First-principles data

| compound | symmetry | system | theory | remark | result | experimental value |
|---|---|---|---|---|---|---|
| PVO4 | Cmmm | - | PBEsol | - | magnetic moment per atom 0.00 μ_B/atom | - |
| ZrGe2Si3N8 | C2 | - | SevenNet-0 (machine-learned potential) | - | Voigt–Reuss–Hill shear modulus 73.18 GPa; VRH-averaged elastic modulus E 190.9 GPa; Poisson's ratio (Voigt–Reuss–Hill average) 0.304; longitudinal sound speed in the polycrystalline material 7.571 km/s; vt (polycrystal) 4.014 km/s; θD from elastic constants 595.1 K | - |
| TiAlFeO5 | Cmc2_1 | - | PBE+U | - | E_f -2.89 eV atom⁻¹ | - |
| 1T-ZrSe2 | P-3m1 | - | r²SCAN+D3(BJ) | - | volume per atom 25.5 A^3/atom | - |
| In5AlP6 | Cm | -1% uniaxial strain along [001] | PBEsol | - | hole effective mass (harmonic mean over directions) 0.169 m_0; strain energy 0.732 meV/atom; σ (uniaxial, tension positive) -0.941 GPa | - |
| WPtSi | Pnma | on the lattice of TiPtSi | PBE | - | theoretical electronic band gap 0.00 eV | - |
| cubic perovskite potassium iron(II) fluoride | - | - | PW91 | not the ground state | magnetic moment per atom 0.00 μ_B/atom | - |
| titanium orthosilicate | P2 | +1.2% biaxial strain in the (001) plane | PBE | - | a 5.998 angstrom; cell length b 5.475 angstrom; unit-cell edge length c 9.323 angstrom; D_calc 2.277 g/cm3; average nearest-neighbor distance 1.684 angstrom; shortest bond length from Ti to its first coordination sphere 1.811 angstrom | - |
| Bi2Cd2O7 | Fd-3m | - | PBE+D3 | doubtful: it includes the strain energy of another functional's geometry | E_f -0.73 eV atom⁻¹ | - |
| ordered K0.5Na0.5Cl | P-3m1 | - | LDA | - | electron band mass 0.40 m_0 | - |
| Rb4GeS4 | P-43m | - | SevenNet-0 (machine-learned potential) | - | volume per atom 34.8 A^3/atom | - |
| LaAgO2 | R-3m | +2% uniaxial strain along [0001] | r2SCAN | - | strain energy 3.436 meV/atom; σ (uniaxial, tension positive) 2.956 GPa | - |
| Ag2Se | I4/mmm | - | SevenNet-0 (machine-learned potential) | doubtful | volume per atom 22.5 A^3/atom | Ag2Se (P212121): volume 19.86 Å³/atom (290 K, diffraction) |
| ordered ZrSi0.5Ge0.5 | Pmmm | - | PBE | doubtful | volume per atom 18.8 A^3/atom | - |
| Zn3Cd4BeSe8 | Pm | - | LDA | - | electron band mass 0.09 m_0 | - |
| tetragonal rutile tin dioxide | - | +1% biaxial strain in the (001) plane | GW (G0W0 from PBE) | - | theoretical minimum direct band gap 1.642 eV | unstrained SnO2 (rutile, P42/mnm): band gap 3.5 eV |